Calculated properties

Crystal  Space group  Method  Volume [Å³ per atom]  experiment
HfV3O9  Cc, No. 9  HSE  17.0  -
MnCoAl2  I4/mmm  r²SCAN  12.5  -
R-phase BiFeO3  -  r²SCAN  12.4  volume 12.48 Å³/atom (diffraction)
Pd7Sn  Fm-3m, No. 225  r²SCAN  15.5  -
Ag2Au3  P4/m, No. 83  GGA-PBEsol  16.8  -
anti-Ruddlesden–Popper Ca4As2O  I4/mmm, No. 139  r²SCAN  22.6  -
Na2H4Te2O7  P-1, No. 2  r²SCAN+rVV10  12.4  -
K2LiSb  Cmcm, No. 63  r²SCAN+rVV10  34.9  -
Sc6As5Te  C2/m, No. 12  r²SCAN  21.3  -
Cu2SiS3  Cmc21, No. 36  r²SCAN+rVV10  17.2  -
ZrRuZn4  F-43m, No. 216  r²SCAN  14.4  -
Zr3Zn11  Immm, No. 71  r²SCAN  15.8  -
Fe3Co4Ga  P4/mmm, No. 123  GGA-PBEsol  11.1  -
Ba5Ti4MoO15  Cmmm, No. 65  r²SCAN+U  12.9  -
KFe2GeN  Cmcm, No. 63  r²SCAN  16.0  -
InSiS3  P-31m, No. 162  r²SCAN+rVV10  21.9  -
Fe3Rh  P4/mmm  r²SCAN  12.6  -
SrB2S4  P21/c, No. 14  r²SCAN  19.0  volume 18.67 Å³/atom (diffraction)
TaNi9Sb2  P4/mmm, No. 123  r²SCAN  12.4  -
FeB2  Pnma, No. 62  HSEsol  6.8  FeB2 (P6/mmm): volume 8.12 Å³/atom (diffraction)
ternary skutterudite Ge3Ir2S3  R-3, No. 148  r²SCAN+rVV10  17.9  -
Fe2VSi  Fm-3m, No. 225  r²SCAN  11.2  volume 11.15 Å³/atom (diffraction)
Y5GeSe4  I4/m  r²SCAN  24.3  -
NiVO4  C2/c, No. 15  HSE  11.2  -
Sr2Sn  Pnma, No. 62  HSEsol  37.0  volume 37.95 Å³/atom (diffraction)
cubic SrCl2  -  r²SCAN+rVV10  28.0  volume 28.30 Å³/atom (diffraction)
cubic GeTe  Fm-3m, No. 225  r²SCAN+rVV10  26.3  volume 27.27 Å³/atom (diffraction)
TeF4  P212121, No. 19  r²SCAN+rVV10  14.2  volume 16.07 Å³/atom (diffraction)
Hg2SiSe2S2  C2, No. 5  r²SCAN+rVV10  24.3  -
La2SnO2  I4/mmm  r²SCAN  23.9  -
MgB2O4  C2/c  r²SCAN+rVV10  7.8  -
ordered LiTe0.5S1.5  P21/c, No. 14  r²SCAN+rVV10  20.1  -